{"compound": "YPtBi", "space_group": "F-43m", "system": "-1.5% biaxial strain in the (111) plane", "method": "PBEsol", "a-axis length [angstrom]": 6.612, "mass density [g/cm³]": 11.33, "avg. NN distance r_NN [angstrom]": 2.850, "shortest bond length from Y to its first coordination sphere [angstrom]": 2.851, "longest Y–neighbour distance in the first coordination sphere [angstrom]": 2.899, "lattice strain Δd/d_0 of the (111) planes [%]": 1.311, "experiment": "unstrained YPtBi (half-Heusler, F-43m): a = 6.65 Å (powder X-ray diffraction)"}
{"compound": "SrAl2ZrO6", "space_group": "Imm2", "system": "at 6 GPa", "method": "PBEsol", "average electron effective mass [m_0]": 1.15}
{"compound": "PtPdF8", "space_group": "C2", "system": "-0.5% uniaxial strain along [100]", "method": "PBE", "longest Pt–neighbour distance in the first coordination sphere [angstrom]": 2.041, "mean transverse strain ε_trans [%]": 0.216}
{"compound": "GaB2Sb3", "space_group": "Cc", "method": "PBEsol", "direction-averaged hole mass m_h (harmonic mean) [m_0]": 0.167}
{"compound": "fluorite-type barium chloride", "system": "-0.75% uniaxial strain along [001]", "method": "PET-MAD-S 1.6 (machine-learned potential)", "ΔE vs. the undeformed cell [meV/atom]": 0.218, "σ (uniaxial, tension positive) [GPa]": -0.298}
{"compound": "MgBNi3", "space_group": "Pm-3m", "method": "vdW-DF2", "theoretical band gap [eV]": 0.00}
{"compound": "MoSiC2", "space_group": "P3m1", "system": "at 8 GPa", "method": "PBEsol", "density of states within about 0.2 eV of the Fermi energy [states/eV per atom]": 0.407}
{"compound": "Co3Ni", "space_group": "P2/m", "method": "MACE-MPA-0 (machine-learned potential)", "remark": "without LO-TO splitting", "highest-frequency Γ mode without LO–TO splitting [cm-1]": 264}
{"compound": "ordered MoGe0.5Si1.5", "space_group": "Amm2", "system": "-0.8% uniaxial strain along [100]", "method": "r2SCAN", "longest Mo–neighbour distance in the first coordination sphere [angstrom]": 2.714, "mean transverse strain ε_trans [%]": 0.109}
{"compound": "strontium metaniobate", "space_group": "P4/mmm", "system": "+1.5% biaxial strain in the (001) plane", "method": "PBEsol", "remark": "doubtful", "direction-averaged hole mass m_h (harmonic mean) [m_0]": 1.456}
{"compound": "GeSiC2", "space_group": "R3m", "method": "PBE", "C33 [GPa]": 471.5, "C44 [GPa]": 144.9}
{"compound": "MnFePtPd", "space_group": "Cmmm", "system": "+2% biaxial strain in the (001) plane", "method": "WC", "density of states within about 0.2 eV of the Fermi energy [states/eV per atom]": 0.988, "spin polarization ratio near the Fermi energy [%]": -47.87, "maximum local spin moment [μB]": 3.572}
{"compound": "TiCoGa5", "space_group": "P4/mmm", "method": "PBE", "volume per atom [Å³/atom]": 15.5}
{"compound": "rock-salt aluminum nitride", "method": "PBE+D4", "remark": "without LO-TO splitting", "highest-frequency Γ mode without LO–TO splitting [cm-1]": 478, "experiment": "AlN (F-43m): highest zone-centre phonon 646 cm⁻¹ (film, infrared spectroscopic ellipsometry)"}
{"compound": "silicon carbide", "space_group": "P-6m2", "method": "PBEsol", "volume per atom [Å³/atom]": 8.9, "experiment": "SiC (R3m): volume 10.33 Å³/atom (diffraction)"}
{"compound": "ordered Hf0.5Zr0.5O2", "space_group": "Pc", "system": "+0.75% biaxial strain in the (100) plane", "method": "PET-OMAD-S (machine-learned potential)", "ΔE vs. the undeformed cell [meV/atom]": 1.528, "mean biaxial stress (tension positive) [GPa]": 2.823}
{"compound": "chalcopyrite silver thiogallate", "method": "PBEsol", "theoretical band gap [eV]": 0.95, "experiment": "band gap 2.73 eV (direct)"}
{"compound": "ordered Sc0.6In0.4N", "space_group": "R-3m", "system": "at 2 GPa", "method": "PBE", "average electron effective mass [m_0]": 0.61}
{"compound": "YAlN2", "space_group": "P3m1", "method": "optB88-vdW", "E_f [eV/atom]": -1.69}
{"compound": "ordered Sc0.25Ga0.25Al0.5N", "space_group": "Pm", "system": "+1.6% biaxial strain in the (001) plane", "method": "GW (G0W0@PBE)", "theoretical band gap [eV]": 3.98}
{"compound": "NiVAsO6", "space_group": "Cc", "method": "PBEsol", "avg. NN distance at the As site (4 neighbors) [angstrom]": 1.719}
{"compound": "Tl2TeCl6", "space_group": "Fm-3m", "system": "-1% uniaxial strain along [001]", "method": "PBEsol", "direction-averaged hole mass m_h (harmonic mean) [m_0]": 3.674}
{"compound": "SnCdSeTe", "space_group": "R3m", "system": "on the lattice of SnGeSeTe", "method": "rVV10", "density of states within about 0.2 eV of the Fermi energy [states/eV per atom]": 0.143, "Fermi velocity averaged over the Fermi surface [10⁵ m/s]": 4.811}
{"compound": "Ta2S5", "space_group": "Pbam", "method": "PBE", "E_f [eV/atom]": -0.67}
{"compound": "ordered Sn0.75Ge0.25O2", "space_group": "Cmmm", "system": "-1% uniaxial strain along [001]", "method": "rigid-ion Morse (force field)", "ΔE vs. the undeformed cell [meV/atom]": 1.307, "σ (uniaxial, tension positive) [GPa]": -3.812}
{"compound": "Ni2Cu3", "space_group": "C2/m", "system": "+2% biaxial strain in the (001) plane, other dimensions held", "method": "EAM (force field)", "ΔE vs. the undeformed cell [meV/atom]": 9.477, "mean biaxial stress (tension positive) [GPa]": 6.173}
{"compound": "Sc3AlN4", "space_group": "Pmmm", "method": "r2SCAN", "remark": "doubtful: two programs disagree under PBEsol", "lowest optical-branch frequency at the BZ center (negative for an imaginary mode) [cm-1]": -89.81}
{"compound": "Rb2Mg2SbBi", "space_group": "P4mm", "method": "GW (G0W0@PBE)", "theoretical direct band gap [eV]": 1.012}
{"compound": "ScAl3O6", "space_group": "Cm", "method": "PBEsol", "mass density [g/cm³]": 3.575, "avg. NN distance r_NN [angstrom]": 1.813, "a-axis length [angstrom]": 12.16, "cell length b [angstrom]": 3.022, "c-axis lattice parameter [angstrom]": 5.757, "lattice parameter β (conventional cell) [deg]": 103.1}
{"compound": "GaAl2P3", "space_group": "Cm", "system": "+4.5% uniaxial strain along [001]", "method": "PBE", "theoretical direct band gap [eV]": 1.681}
{"compound": "TiTaN", "space_group": "Cmmm", "system": "+1.8% shear strain between [100] and [001]", "method": "PBE", "avg. NN distance r_NN [angstrom]": 2.082, "shortest bond length from Ta to its first coordination sphere [angstrom]": 2.092, "longest Ta–neighbour distance in the first coordination sphere [angstrom]": 2.169}
{"compound": "GeSnO3", "space_group": "Pm-3m", "method": "HSE06@PBE", "theoretical band gap [eV]": 3.18}